Formula & Symmetry & System & Method & Remark & Result & experimental value \\
\hline
UB4 & P4/mbm & - & vdW-DF3-opt2 & - & lattice parameter along the a axis 7.003 Å; length of lattice vector c 3.936 Å & a = 7.08, c = 3.978 Å (ThB4 type, X-ray diffraction) \\
uvarovite (Ca$_{3}$Cr$_{2}$Si$_{3}$O$_{12}$) & - & - & r2SCAN & - & mean atomic volume 10.8 Å^3/atom & volume 10.79 Å³/atom (diffraction) \\
AlB2-type NbB2 & P6/mmm & - & revPBE+D3 & - & formation energy per atom -0.85 eV atom⁻¹ & formation enthalpy -247 kJ/mol (298 K, oxygen bomb calorimetry) \\
Cs$_{2}$AgVS$_{4}$ & #70 & - & B3LYP & - & theoretical bandgap 2.79 eV & - \\
BaV$_{2}$O$_{6}$·H$_{2}$O & #19 & - & RPBE & it relaxed far from the starting structure & C$_{33}$ 12.3 GPa; C$_{44}$ 7.7 GPa; C$_{66}$ 18.0 GPa & - \\
scheelite-type BaWO4 & I41/a & - & r2SCAN & - & mean atomic volume 16.8 Å^3/atom & - \\
B1 lithium chloride & - & - & B3LYP & - & static ε$_{r}$ 22.3 & static permittivity 11.05 (NaCl type) \\
Pb3O4 & P42/mbc & - & rVV10 & - & theoretical min. direct gap 1.07 eV & - \\
ZrGeTe$_{4}$ & #36 & - & optB86b-vdW & - & lattice parameter along the a axis 3.995 Å; b 16.048 Å; length of lattice vector c 11.045 Å & a = 3.979, b = 15.93, c = 10.996 Å (150 K, diffraction, on the paper's own axes) \\
Tl$_{2}$Hg$_{3}$S$_{4}$ & #15 & - & PBE0 & - & mean atomic volume 28.4 Å^3/atom & volume 25.07 Å³/atom (293 K, diffraction) \\
rock-salt strontium monoselenide & #225 & based on the r²SCAN-rVV10 crystal structure & B3LYP & - & theoretical min. direct gap 4.19 eV & smallest direct gap 4.47 eV (NaCl structure, 2 K, at X) \\
Ba$_{5}$(BO$_{3}$)$_{3}$F & #62 & - & PBEsol & - & formation energy per atom -2.97 eV atom⁻¹ & - \\
AgIO$_{3}$ (silver(I) iodate) & #29 & - & r2SCAN0 & - & mean atomic volume 15.7 Å^3/atom & volume 15.94 Å³/atom (diffraction) \\
Co2B & I4/mcm & - & HSE06 & - & formation energy per atom -0.04 eV atom⁻¹ & - \\
Rb$_{2}$In$_{2}$(Te$_{4}$O$_{10}$)(TeO$_{3}$)$_{2}$ & #2 & - & HSE06 & - & theoretical min. direct gap 4.47 eV & - \\
La$_{2}$Ti$_{2}$O$_{7}$ (lanthanum dititanate) & #4 & using the r²SCAN-relaxed structure & CAM-B3LYP & - & theoretical min. direct gap 7.63 eV & band gap 3.8 eV (monoclinic perovskite) \\